Simulation summary

tetragonal Ruddlesden-Popper Sr3Hf2O7 [I4/mmm] was studied in SCAN, where its atomic volume equals 14.5 A^3/atom. NiAl2 [I4/mmm] was studied in DFT (PBE), where its atomic volume equals 13.5 A^3/atom. Within PET-MAD-S 1.6 (machine-learned potential), PdCoOS [R3m] (-1% biaxial strain in the (11-20) plane) is found to have an atomic volume of 12.5 A^3/atom. raspite (lead tungsten oxide) (-0.5% uniaxial strain along [100]) was studied in PET-OMat-S (machine-learned potential), where its atomic volume equals 15.9 A^3/atom. In experiments on unstrained PbWO4 (P21/c), the volume is 14.89 Å³/atom (diffraction).